{"compound": "orthorhombic Ti3VIr2", "space_group": "#47", "method": "r2SCAN", "absolute value of eQV_zz/h at the iridium nucleus [MHz]": 311, "highest Ir NQR frequency [MHz]": 174}
{"compound": "cubic InP(100) covered by chalcopyrite MgGeAs2(001)", "method": "r²SCAN+rVV10", "remark": "not checked against measurements", "valence band offset of the film with respect to the substrate [eV]": 0.16}
{"compound": "orthorhombic Y2WO6 (yttrium oxytungstate)", "space_group": "#19", "system": "holes", "method": "r²SCAN + spin-orbit coupling", "remark": "The holes are so heavy that they may hop rather than move in bands, which the calculation assumes", "maximum PF/τ at 300 K [×10¹⁰ W/(m K² s)]": 4.9, "maximum PF/τ at 600 K [×10¹⁰ W/(m K² s)]": 8.1, "maximum PF/τ at 900 K [×10¹⁰ W/(m K² s)]": 9.4}
{"compound": "orthorhombic Zr3IrS", "space_group": "#63", "method": "r2SCAN", "Ir-site V_zz [×10²¹ V/m²]": 31.8, "Ir quadrupolar asymmetry parameter η_Q": 0.65, "absolute value of eQV_zz/h at the iridium nucleus [MHz]": 626, "highest Ir NQR frequency [MHz]": 334}
{"compound": "Imm2 Cu2GeTe3(010) on I4mm Pb2ZrTiO6(100) [perovskite (110)]", "method": "r²SCAN+rVV10 with HSE06 band edges", "remark": "this method failed a lab check: a barrier's change between two metals on one substrate", "n-type Schottky barrier [eV]": 1.52, "p-type Schottky barrier [eV]": 1.59}
{"compound": "BaSc2Si3O10", "space_group": "P21/m", "system": "electrons", "method": "HSE06 + spin-orbit coupling", "remark": "The electrons are so heavy that they may hop rather than move in bands, which the calculation assumes", "Seebeck coefficient α for a doping density of 1e+18/cm³ at 900 K [μV K⁻¹]": -864, "Seebeck coefficient α for a doping density of 1e+19/cm³ at 900 K [μV K⁻¹]": -665, "Seebeck coefficient α for a doping density of 1e+20/cm³ at 900 K [μV K⁻¹]": -467, "Seebeck coefficient α for a doping density of 1e+21/cm³ at 900 K [μV K⁻¹]": -268}
{"compound": "Cu2Al2Te3S", "space_group": "C2", "method": "r²SCAN+rVV10", "rms vibrational amplitude of Cu in the a direction at 298 K [Å]": 0.126, "√⟨u_b²⟩ of Cu at 298 K [Å]": 0.126, "root mean square atomic displacement (Cu, ∥ c, 298 K) [Å]": 0.128, "rms vibrational amplitude of Al in the a direction at 298 K [Å]": 0.098, "√⟨u_b²⟩ of Al at 298 K [Å]": 0.103, "root mean square atomic displacement (Al, ∥ c, 298 K) [Å]": 0.101}
{"compound": "Na(110)/LiAlO2(100)", "method": "r²SCAN+rVV10", "remark": "this method failed a lab check: a work of adhesion's change between two substrates", "work of separation W_sep [J/m2]": 0.35, "adhesion work (no more than twice the surface energy of the metal) [J/m2]": 0.35, "Young–Dupré contact angle [deg]": 72}
{"compound": "orthorhombic Mn2Cu2Al3", "space_group": "#65", "method": "r²SCAN + spin-orbit coupling", "Mn orbital moment for magnetization along the c axis [μB]": 0.009, "orbital magnetic moment of manganese with spins along [1 −0.01 0] [μB]": 0.014}
{"compound": "trigonal EuMg2Bi2", "space_group": "#164", "observed": "Néel temperature = 6.7 K (by magnetic susceptibility, on a single crystal), Curie-Weiss temperature = 1.31 K (give or take 0.13, a mean over directions, from the magnetic susceptibility, on a single crystal)", "method": "r²SCAN+U", "T_N [K]": 3.3, "mean-field critical temperature [K]": 3.9, "paramagnetic Curie–Weiss temperature [K]": -2.7, "magnon bandwidth [meV]": 0.38}
{"compound": "monoclinic Pt3AuB", "space_group": "#12", "method": "r2SCAN", "Au-site V_zz [×10²¹ V/m²]": 11.8, "Au quadrupolar asymmetry parameter η_Q": 0.39, "absolute value of eQV_zz/h at the gold nucleus [MHz]": 156, "highest Au NQR frequency [MHz]": 80.2, "B-site V_zz [×10²¹ V/m²]": -0.36}
{"compound": "1T-manganese diselenide", "method": "r²SCAN + spin-orbit coupling", "Mn orbital moment for magnetization along the c axis [μB]": 0.029, "Se orbital moment for magnetization along the c axis [μB]": 0.017, "m_L(Mn) with spins along the a direction [μB]": 0.026, "m_L(Se) with spins along the a direction [μB]": 0.015}
{"compound": "triclinic Pb5Ti5O14", "space_group": "#1", "system": "point defect H(i)", "method": "DD-RSH-CAM", "remark": "further charges may be stable", "(0/+1) defect level below the bottom of the conduction band [eV]": 0.69}
{"compound": "β-disodium disulfide", "system": "n-type conduction", "method": "HSE06 + spin-orbit coupling", "maximum PF/τ at 900 K [×10¹⁰ W/(m K² s)]": 15}
{"compound": "tetragonal TiIr2Pd", "space_group": "#123", "method": "r2SCAN", "absolute value of eQV_zz/h at the iridium nucleus [MHz]": 168, "highest Ir NQR frequency [MHz]": 86.5}
{"compound": "tetragonal Rb2AgAuCl6", "space_group": "#139", "method": "r²SCAN+rVV10", "Au-site V_zz [×10²¹ V/m²]": -5.80, "Au quadrupolar asymmetry parameter η_Q": 0.00, "absolute value of eQV_zz/h at the gold nucleus [MHz]": 76.7, "highest Au NQR frequency [MHz]": 38.3}
{"compound": "monoclinic Se2S", "space_group": "#4", "method": "r²SCAN+rVV10", "vibrational free energy at 200 K [meV per atom]": 0.0}
{"compound": "monoclinic KLiYF5 (KLYF)", "space_group": "#14", "system": "point defect Gd(Y), optimal growth conditions for forming the defect", "method": "r²SCAN with HSE06 band edges", "ΔE_f(q = 0) with the Fermi energy at the VBM [eV]": 0.11}
{"compound": "rhombohedral Ba2Cu3RhF12", "space_group": "#166", "method": "HSE06", "maximum absolute local magnetic moment on Cu (atomic-sphere integration) [μB]": 0.65}
{"compound": "cubic GaP(100) deposited on cubic AlP(100), coincidence cell 2", "method": "r²SCAN+rVV10", "ideal work of separation [J/m2]": 3.07}
{"compound": "triclinic C11H12OS2", "space_group": "#2", "method": "r²SCAN+rVV10 shifted to the HSE06 gap", "Abbe number V_d": 5.3}
{"compound": "monoclinic potassium hexachlorostannate(IV)", "system": "n-type conduction", "method": "HSE06 + spin-orbit coupling", "Seebeck coefficient α for a doping density of 1e+21/cm³ at 900 K [μV K⁻¹]": -58}
{"compound": "hexagonal TaReSi", "space_group": "#189", "method": "r2SCAN", "minimum Drude plasma frequency over polarization directions [eV]": 2.33}
{"compound": "rhombohedral LiSr3OsO6", "space_group": "#167", "system": "189Os Mössbauer spectroscopy", "method": "r2SCAN", "nuclear quadrupole coupling constant of osmium [mm/s]": -2.19, "Os-site V_zz [×10²¹ V/m²]": -3.08, "Os quadrupolar asymmetry parameter η_Q": 0.00}
{"compound": "scheelite-type potassium pertechnetate", "system": "evaluated at temperature T = 300 K", "method": "r2SCAN", "lattice thermal conductivity κ_L of an individual 100 nm crystallite along the a axis [W/m·K]": 0.96, "intragranular κ_lat along the b axis (grain size 100 nm) [W/m·K]": 0.96, "lattice thermal conductivity along the c axis within a single 100 nm grain [W/m·K]": 0.91}
{"compound": "monoclinic LiAsO3 (lithium metaarsenate)", "space_group": "#15", "system": "evaluated at temperature T = 300 K", "method": "r2SCAN", "heat-capacity-weighted anharmonic phonon linewidth as a percentage of frequency": 5.7}
{"compound": "tetragonal Sc4FeRh3", "space_group": "#139", "method": "r2SCAN", "Bader volume averaged over Sc sites [Å³]": 10.4, "Bader volume averaged over Fe sites [Å³]": 19.1, "Bader volume averaged over Rh sites [Å³]": 24.0}
{"compound": "trigonal Rb3Ag2CrF9", "space_group": "#164", "method": "HSE06", "theoretical band gap [eV]": 0.22}
{"compound": "Al(111)/KBr(001)", "method": "r²SCAN+rVV10", "interfacial separation [Å]": 3.42}
{"compound": "rhombohedral CdAl4As4Se", "space_group": "#160", "method": "HSE06 + spin-orbit coupling", "undoped thermopower S at 900 K with relaxation time inversely proportional to the DOS [μV K⁻¹]": -638}
{"compound": "orthorhombic NbIrSi", "space_group": "#62", "method": "r2SCAN", "absolute value of eQV_zz/h at the iridium nucleus [MHz]": 88.5, "highest Ir NQR frequency [MHz]": 50.0}
{"compound": "Ag3VTe4", "space_group": "P-43m", "method": "r2SCAN", "remark": "signs depend on the cell's orientation", "nonlinear optical coefficient d14 [pm/V]": -1.47}